Simulation summary

r2SCAN+rVV10 run on Ba2ZrTiO6 (#225) finished: calculated electronic band gap = 2.83 eV [lab value: Ba2ZrTiO6 (alloy, Pm-3m): band gap = 3.3 eV (diffuse reflectance)]
HSE06 hybrid DFT run on Li3Au2I5 (#20) finished: calculated electronic band gap = 3.27 eV
HSE06 hybrid DFT run on RbI2F (P4/mmm) finished: calculated electronic band gap = 1.73 eV
HSE06 hybrid DFT run on TeO2 (#19) finished: calculated electronic band gap = 4.26 eV [lab value: TeO2 (P41212): band gap = 3.58 eV (powder, 295 K, diffuse reflectance)]
r2SCAN meta-GGA run on Mg3P2 (Ia-3) finished: calculated electronic band gap = 1.97 eV [lab value: band gap = 1.6 eV (approximate value)]
r2SCAN meta-GGA run on Chevrel phase LuMo6S8 finished: calculated electronic band gap = 0.00 eV [lab value: band gap = 0 eV (PbMo6S8 type, a metal, no gap)]
DD-r2SCANH with spin-orbit coupling run on TlAu(SO4)2 (C2/m) finished: calculated electronic band gap = 3.16 eV
HSE06 hybrid DFT run on Ra2MgF6 (Fm-3m) finished: calculated electronic band gap = 8.99 eV
r2SCAN meta-GGA run on NaPtP (P213) finished: calculated electronic band gap = 0.00 eV
HSE06 hybrid DFT run on Li2HgO2 (I4/mmm) finished: calculated electronic band gap = 2.08 eV
G0W0 with spin-orbit coupling run on Na2SnTeO6 (#14) finished: calculated electronic band gap = 3.67 eV
HSE06+D3 run on CuSi2P3 (Cc) finished: calculated electronic band gap = 0.92 eV
HSE06 hybrid DFT run on CsRbPdC2 (P3m1) finished: calculated electronic band gap = 2.52 eV
r2SCAN+rVV10 run on orthorhombic perovskite SrSnO3 (#62) finished: calculated electronic band gap = 2.70 eV [lab value: optical gap = 4.06 eV (perovskite)]
DD-RSH-CAM with spin-orbit coupling run on Mg9Se8I2 (P-3m1) finished: calculated electronic band gap = 3.50 eV
r2SCAN+rVV10 run on CsTh2Te6 (#38) finished: calculated electronic band gap = 0.00 eV
r2SCAN meta-GGA run on Na3CaW4O7N5 (#1) finished: calculated electronic band gap = 1.41 eV
r2SCAN+rVV10 run on Ti3PdO (Pm-3m) finished: calculated electronic band gap = 0.00 eV
r2SCAN meta-GGA run on Li2RuSi3 (P63/mmc) finished: calculated electronic band gap = 0.00 eV
HSE06 hybrid DFT run on Rb2ZrAs2 (#164) finished: calculated electronic band gap = 0.00 eV
HSE06 hybrid DFT run on BiNbO4 (P21) finished: calculated electronic band gap = 3.95 eV [lab value: BiNbO4 (phase not stated): band gap = 2.6 eV]
HSE06 hybrid DFT run on Sb2S3 (#11) finished: calculated electronic band gap = 1.33 eV [lab value: Sb2S3 (Pnma): band gap = 1.68 eV]
r2SCAN meta-GGA run on half-Heusler YPdSb (F-43m) finished: calculated electronic band gap = 0.29 eV
r2SCAN meta-GGA run on ZnCl2 (Pna21) finished: calculated electronic band gap = 4.72 eV